With MACE-MPA-0 (machine-learned potential), we obtain for Ag2ZnSiS3Se (Cm, No. 8) (same cell size and shape as Ag2CdSiS3Se) (remark: without LO-TO splitting) a maximum zone-center phonon frequency (no LO-TO splitting) of 416 cm⁻¹.

Calculations on Cd2HgSeTe2 (P3m1, No. 156) with Stillinger-Weber (force field) (remark: without LO-TO splitting) yield a maximum zone-center phonon frequency (no LO-TO splitting) of 236 cm⁻¹.

Calculations on In2Si (I4/mcm, No. 140) (same cell size and shape as In2Al) with r2SCAN (remark: without LO-TO splitting) yield a maximum zone-center phonon frequency (no LO-TO splitting) of 181 cm⁻¹.

With r2SCAN, we obtain for MgV2O6 (C2/m, No. 12) (-3.6% [100] uniaxial strain, lateral dimensions fixed) (remark: doubtful: a label or description may not fit the structure that was computed; without LO-TO splitting) a maximum zone-center phonon frequency (no LO-TO splitting) of 1019 cm⁻¹. Experiment gives unstrained MgV2O6 (C2/m) a highest zone-centre phonon of 925 cm⁻¹ (powder, Raman).

With LDA, we obtain for CsRbTe (P4_2/mmc, No. 131) (remark: without LO-TO splitting) a maximum zone-center phonon frequency (no LO-TO splitting) of 102 cm⁻¹.

Calculations on 2H-GaS ([1-100], [0001] shear strain component = +3.6%) with LDA (remark: without LO-TO splitting) yield a maximum zone-center phonon frequency (no LO-TO splitting) of 376 cm⁻¹. In experiments on unstrained GaS (hexagonal layered, P63/mmc), the highest zone-centre phonon is 360 cm⁻¹ (300 K, Raman spectroscopy).

With PBEsol, we obtain for Ba4As2HBr (R-3m, No. 166) (+3% biaxial strain parallel to (0001)) (remark: without LO-TO splitting) a maximum zone-center phonon frequency (no LO-TO splitting) of 542 cm⁻¹.

With PET-OMat-S+D3(BJ) (machine-learned potential), we obtain for ZnPbP2 (I-42d, No. 122) (+2% biaxial strain parallel to (001)) (remark: without LO-TO splitting) a maximum zone-center phonon frequency (no LO-TO splitting) of 333 cm⁻¹.